Calculations on 2H-MoTe2 (P63/mmc) with DD-r2SCANH yield a calculated band gap of 1.1 eV. In the lab, it shows a band gap of 1.0 eV (2H). With hybrid DFT (HSE06), we obtain for ZnCu2Ir (I4/mmm, tetragonal) (on the lattice of IrRh2Zn) a calculated band gap of 0.0 eV. With DFT (LDA), we obtain for Zn2SrSiAs (I4mm, tetragonal) a calculated band gap of 0.0 eV. With DFT (r2SCAN), we obtain for AlRuMo6C4 (P-6m2, hexagonal) (on the lattice of Ti6RuAlC4) a calculated band gap of 0.0 eV. With hybrid DFT (HSE06), we obtain for Ag3Au2Mg3 (P-62m, hexagonal) a calculated band gap of 0.0 eV. With hybrid DFT (HSE06), we obtain for MoTiGe2Si2 (C2, monoclinic) a calculated band gap of 0.0 eV. Calculations on Hf2WAu (Cmmm) with hybrid DFT (HSE06) yield a calculated band gap of 0.0 eV. With r2SCANh, we obtain for Nb2CaO6 (C2/m, monoclinic) a calculated band gap of 5.0 eV. Calculations on Al4InP4N (R3m, rhombohedral) with BEEF-vdW yield a calculated band gap of 0.0 eV. With DD-RSH-CAM, we obtain for ZnSiSb2 (I-42d, tetragonal) a calculated band gap of 1.1 eV. With DFT (r2SCAN), we obtain for Sn2Ca (P-3m1, trigonal) a calculated band gap of 0.0 eV. With ωB97X, we obtain for Ba2RbSbO (P4/mmm, tetragonal) a calculated band gap of 4.6 eV. With SCAN, we obtain for BaMgC4 (Cmmm) (on the lattice of CaMgC4) a calculated band gap of 0.6 eV. With HSE12s, we obtain for AlZn2Sr2 (Immm, orthorhombic) a calculated band gap of 0.0 eV. With hybrid DFT (HSE06), we obtain for In4P2AsSb (I-4, tetragonal) a calculated band gap of 0.7 eV. With RS-DDH, we obtain for chalcopyrite BeSiAs2 a calculated band gap of 1.6 eV. With HSE03, we obtain for CdPb4STe4 (R3m, rhombohedral) a calculated band gap of 0.8 eV. Calculations on GaInPAs (P3m1, trigonal) (-1.6% biaxial strain in the (10-10) plane) with hybrid DFT (HSE06) yield a calculated band gap of 0.8 eV. With rMS-RPBEl, we obtain for In2La3 (Immm, orthorhombic) (-1.2% biaxial strain in the (010) plane) a calculated band gap of 0.0 eV. Calculations on ordered Mg0.5Zn0.5O (I-42d, tetragonal) with r2SCAN0+SOC yield a calculated band gap of 4.8 eV. Experiment gives Mg0.5Zn0.5O (alloy, P63mc) a band gap of 4.5 eV (film). Calculations on ZnTaNO2 (I4/mcm) with DSH yield a calculated band gap of 1.3 eV. With hybrid DFT (HSE06), we obtain for InVSe2 (P-6m2) (+0.75% shear strain between [0001] and [1-100]) a calculated band gap of 0.0 eV. With HISS+SOC, we obtain for Pd7Zn (Fm-3m) a calculated band gap of 0.0 eV. With DFT (r2SCAN), we obtain for AgCu2Ru (F-43m, cubic) a calculated band gap of 0.0 eV. With AM05, we obtain for Zn3Hg2Pb2Te7 (R3m, rhombohedral) (on the lattice of Cd2Hg2Zn3Te7) a calculated band gap of 0.3 eV. With hybrid DFT (HSE06), we obtain for Cd2Ca3Sb4 (C2/m, monoclinic) a calculated band gap of 0.0 eV. With DFT (r2SCAN), we obtain for Ga2InCu3Te6 (Cm, monoclinic) a calculated band gap of 0.0 eV. Calculations on InGa5As6 (P31m) (+1.5% uniaxial strain along [11-20]) with hybrid DFT (HSE06) yield a calculated band gap of 0.9 eV. Calculations on V5NbHf2S12 (P1, triclinic) (+1.2% biaxial strain in the (001) plane) with DFT (PBEsol) yield a calculated band gap of 0.4 eV. With DFT (r2SCAN), we obtain for ZnAg2Cl4 (I-4, tetragonal) a calculated band gap of 2.7 eV. Calculations on ZnHgSTe (I2_12_12_1, orthorhombic) (-0.75% uniaxial strain along [001]) with hybrid DFT (HSE06) yield a calculated band gap of 1.2 eV. With DD-RSH-CAM, we obtain for PbCa3O5 (P-43m, cubic) a calculated band gap of 2.1 eV.